DFT results

r²SCAN with independent particles and r²SCAN's gap, at long wavelengths gives KF in Fm$\bar{3}$m (on the r2SCAN structure) an optical index n of 1.42 and a birefringence Δn of 0.000. In experiments on it, the refractive index is 1.362 (rock-salt, at 589 nm, natural crystals).
HSE06 hybrid DFT predicts that BaCuB$_{2}$O$_{5}$ in C2 has a calculated VBM–CBM gap of 3.87 eV.
B3LYP predicts that Rb$_{2}$CuCl$_{4}$ in Cmce has an average volume per atom of 31.6 Å³/atom. Experiment gives it a volume of 28.70 Å³/atom (diffraction).
DFT-LDA predicts that Tl$_{2}$TeBr$_{6}$ in P4/mnc has an a-axis lattice constant of 7.046 Å and a unit-cell parameter c of 10.810 Å. In the lab, it shows a = 7.468, c = 10.682 Å (diffraction).
optB88-vdW gives NaFeO2 in Pna21 an a-axis lattice constant of 5.679 Å, a unit-cell edge length b of 7.029 Å and a unit-cell parameter c of 5.410 Å. In experiments on it, a = 5.672, b = 7.136, c = 5.377 Å (diffraction, on the paper's own axes).
LC-ωPBE gives cubic CsSnCl$_{3}$ in Pm$\bar{3}$m (on the r2SCAN+rVV10 structure) a calculated smallest direct gap of 5.16 eV. In experiments on CsSnCl3 (Pm-3m), the optical gap is 2.83 eV (at room temperature, by diffuse reflectance, on a powder).
optB86b-vdW predicts that K$_{2}$Ce(PO$_{4}$)$_{2}$ in I4$_{1}$/amd has an average volume per atom of 16.1 Å³/atom. In the lab, K2Ce(PO4)2 (I41/amd) shows a volume of 15.86 Å³/atom (diffraction).
r²SCAN+D3 predicts that Sc$_{5}$Si$_{3}$ in P6$_{3}$/mcm has an average volume per atom of 19.3 Å³/atom.
PET-OMATPES (a learned potential that was trained on r²SCAN), at its own relaxed structure and not DFT's predicts that Li$_{2}$WO$_{4}$ in R$\bar{3}$ has an average volume per atom of 13.4 Å³/atom. As measured, it has a volume of 13.61 Å³/atom (diffraction).
QSGW predicts that antifluorite Na$_{2}$Te (on the r2SCAN+rVV10 structure) has a calculated VBM–CBM gap of 4.69 eV.
r²SCAN+rVV10 predicts that HgSO$_{4}$ in Pmn2$_{1}$ has a calculated smallest direct gap of 2.51 eV.
G0W0 from r²SCAN predicts that Bi$_{2}$I$_{4}$O$_{13}$ in P2$_{1}$2$_{1}$2$_{1}$ (on the r2SCAN structure) has a calculated smallest direct gap of 5.01 eV.
HISS gives InSb$_{2}$S$_{4}$Cl in C2/m (on the r2SCAN+rVV10 structure) a calculated smallest direct gap of 2.56 eV. In the lab, InSb2S4Cl (C2/m) shows a band gap of 1.8 eV (UV-vis diffuse reflectance).
vdW-DF-cx gives diamond-cubic Ge in Fd-3m an a-axis lattice constant of 5.680 Å. When it is measured, a = 5.657 Å (diamond).
optB86b-vdW gives CrOCl in Pmmn an average volume per atom of 15.7 Å³/atom.
BLYP predicts that rhombohedral Sb$_{2}$Te$_{3}$ in R$\bar{3}$m (remark: it relaxed far from the starting structure) has a top Γ-point phonon frequency ν$_{max}$ with the long-range dipole-dipole (LO-TO) correction of 154 cm⁻¹.